stishovite (SiO₂) (space group P4₂/mnm), (100) surface, 14.7 Å thick by LDA (remark: doubtful: it includes the strain energy of another functional's geometry) => γ_surf 1.7 J m⁻²; vs experiment: SiO2 (phase not stated): mean surface energy 0.307 J/m² (silica)
triclinic Sr₅Sb₂PO₁₂ (space group P1̄) by GGA-PBE => computed energy gap 0.0 eV
cubic Mg₄Cu₃AuSn₄ (space group P4̄3m) by GGA-PBE (remark: doubtful) => MgCuSn–MgAuSn mixing energy (F4̄3m endmembers as reference) -0.764 meV atom⁻¹
δ-GaSe (space group P6₃mc) by PBE+D3(BJ) => computed energy gap 0.8 eV; vs experiment: GaSe (P63mc): band gap 2.3 eV (film, 3 layers, 77 K, scanning tunnelling spectroscopy)
MnPdTe2 (space group P-3m1) by MACE-MPA-0 (machine-learned potential) => elastic constant C44 12.67 GPa, VRH Poisson's ratio 0.379, longitudinal sound speed in the polycrystalline material 2.904 km/s, polycrystalline transverse sound velocity 1.284 km/s, Debye temperature from elastic wave velocities 152.3 K
monoclinic TiSn₃S₄Te₂Se₂ (space group C2/m) by PET-OMAD-S (machine-learned potential) => average volume per atom 25 Å³/atom
monoclinic ordered Si₁.₅Ge₁.₅N₄ (space group Cc), C at the N position (site 4 of 8), 1 out of 16 by MACE-MPA-0+D3(BJ) (machine-learned potential) => substitution energy 2.8 eV
orthorhombic AuCuSn₈ (space group C222), (010) surface, 11.7 Å thick by GGA-PBE (remark: doubtful) => DOS within ~0.2 eV of E_F 0.516 states/eV per atom
1T-HfSe₂, two-dimensional (2D) nanosheet, 1-layer by GGA-PBEsol => average electron effective mass 0.30 mₑ
antifluorite Be₂B, (110) surface, 9.7 Å thick by PBEsol+D3(BJ) => DOS within ~0.2 eV of E_F 0.260 states/eV per atom
MnS (space group R-3m), neutral S vacancy, 28-atom cell by GGA-PBEsol => computed widest band gap in the vicinity of the Fermi level 0.412 eV, computed ε(lowest unoccupied) − ε(highest occupied) 0.412 eV
orthorhombic CdHgZnSe₃ (space group Imm2), Ga at the Hg position, 1 out of 5 by SevenNet-0 (machine-learned potential) => substitution energy -0.9 eV
CsCdBr3 (space group P63/mmc), (10-10) surface, 19.8 Å film by RPBE (remark: doubtful: it includes the strain energy of another functional's geometry) => γ_surf 0.1 J m⁻²
β-quartz GeO₂ (space group P6₂22) by HSE06@PBE => computed energy gap 5.1 eV; vs experiment: GeO2 (rutile, P42/mnm): band gap 4.68 eV (10 K, optical absorption)
monoclinic ordered ScAl₀.₅Ga₀.₅O₃ (space group Cm) by GGA-PBEsol => average volume per atom 11 Å³/atom
Ge3Sn3N8 (space group Pm) by PBEsol+D3 => average electron effective mass 0.17 mₑ
rhombohedral ScInO₃ (space group R3c) by vdW-DF-cx => average electron effective mass 0.40 mₑ
BiAsSe2Te (space group R3m), sheet, 1 layer by HSE06@PBE => computed minimum direct energy gap 1.797 eV
trigonal NbWCN (space group P3m1), (112̄0) surface, 8.7 Å thick by LDA => DOS within ~0.2 eV of E_F 0.518 states/eV per atom
orthorhombic ordered Ga₀.₆Al₀.₄P₀.₈As₀.₂ (space group Imm2) by GGA-PBE => static dielectric constant ε_0 12
trigonal InGa₂Al₃P₆ (space group P31m) by MACE-MPA-0 (machine-learned potential) => bulk modulus B 86 GPa
rhombohedral ordered LiIn₀.₂₅Ga₀.₇₅Se₂ (space group R3m) by optB88-vdW (remark: doubtful: it includes the strain energy of another functional's geometry) => heat of formation -0.8 eV per atom
orthorhombic K₂MnS₂ (space group Ibam), Br at the S position, 25% Br-doped by GGA-PBEsol => computed widest band gap in the vicinity of the Fermi level 0.308 eV, computed ε(lowest unoccupied) − ε(highest occupied) 0.212 eV
rock-salt LiCl (space group Fm-3m) by PBE+D3(BJ) => heat of formation -2.0 eV per atom; vs experiment: formation enthalpy -408.8 kJ/mol, or -2.118 eV/atom (cubic, 298 K)